DFT results

Crystal & Space group & Method & V/N [A^3/atom] & experiment \\
\hline
Sc4NiRu3 & P4/mmm & DFT (r2SCAN) & 16.1 & - \\
Y$_{2}$CoRhAl$_{4}$ & Amm2 & DFT (r2SCAN) & 18.3 & - \\
Mg$_{6}$ZnCoO$_{8}$ & P4/mmm & r²SCAN+U & 9.4 & - \\
Rb$_{2}$Pa$_{2}$S$_{5}$ & Cmce & r²SCAN+rVV10 & 25.8 & - \\
Ag$_{5}$ClF$_{4}$ & I4/m & DFT (r2SCAN) & 15.9 & - \\
BaLaPdSe$_{3}$ & Cmcm & r²SCAN+rVV10 & 27.6 & - \\
NbMnB$_{3}$ & Cmcm & DFT (r2SCAN) & 9.0 & - \\
MnNi$_{2}$Au & P4/mmm & DFT (r2SCAN) & 13.0 & - \\
CaZrO$_{3}$ & Cmcm & DFT (r2SCAN) & 12.6 & CaZrO3 (Pm-3m): volume = 12.99 Å³/atom (diffraction) \\
PdPtAuBi & F$\bar{4}$3m & DFT (r2SCAN) & 18.4 & - \\
C$_{8}$H$_{7}$Cl$_{2}$N$_{3}$S & P$\bar{1}$ & r²SCAN+rVV10 & 11.9 & volume = 12.18 Å³/atom (113 K, diffraction) \\
FeCoNiIr & Pmmm & DFT (r2SCAN) & 12.1 & - \\